First-principles data

compound  symmetry  system  functional  remark  result  experiment
Ag3TiF7  Cm  -  TM  doubtful: it includes the strain energy of another functional's geometry  E_f -2.09 eV/atom  -
Ca3NbAu4  P4/mmm  -  PET-MAD-S 1.6 (machine-learned potential)  -  E_f -0.52 eV/atom  -
monoclinic VFePdNi  #10  on the lattice of MnFePdNi  PBEsol  -  VRH Poisson's ratio 0.290; longitudinal wave speed c_L in a polycrystal 5.812 km/s; aggregate shear-wave velocity V_S 3.159 km/s; Debye characteristic temperature from elastic data 452.0 K  -
Ti2Ta2Se7Te  Pm  -1% biaxial strain in the (001) plane  rev-vdW-DF2  -  electronic DOS in a window of about ±0.4 eV centered on the Fermi energy 0.474 states/eV per atom; E_strain 2.207 meV/atom; average in-plane stress (σ_xx + σ_yy)/2 (tensile > 0) -1.405 GPa  -
cubic ScPtAuAl  #216  -  r2SCAN+D3(BJ)-ATM  -  E_f -0.96 eV/atom  -
ZrMn2P2  I4/mmm  -  SevenNet-l3i5 (machine-learned potential)  doubtful: it relaxed to a cell whose proportions differ from the given one's by over 8%  Hill shear modulus 54.79 GPa; Hill-averaged Young's modulus 150.4 GPa; C11 264.5 GPa; C12 170.9 GPa; C13 159.0 GPa; C33 260.5 GPa  -
tetragonal Lu₂Co₂O₃Se₂  #139  -  PET-OMat-S (machine-learned potential)  not the ground state  bulk modulus B 89 GPa  -
rhombohedral BaAl₂ZrO₆  #155  at 12 GPa  PBEsol  -  hole conductivity effective mass (directional harmonic mean) 0.980 m_e  -
orthorhombic LiCuAg₃Zn₄  #44  +0.5% biaxial strain in the (010) plane  PBEsol  -  electronic DOS in a window of about ±0.2 eV centered on the Fermi energy 0.270 states/eV per atom; E_strain 0.396 meV/atom; average in-plane stress (σ_xx + σ_yy)/2 (tensile > 0) 0.880 GPa  -
monoclinic InHf₅N₄  #12  -  r²SCAN  -  V/N 14.1 Å^3/atom  -
α-quartz silica  #154  -  non-SCC DFTB (tight binding)  -  V/N 12.3 Å^3/atom  volume = 12.56 Å³/atom (diffraction)
hexagonal SrCoSb  #194  on the lattice of SrPdSb  PBEsol  -  bulk modulus B 38 GPa  -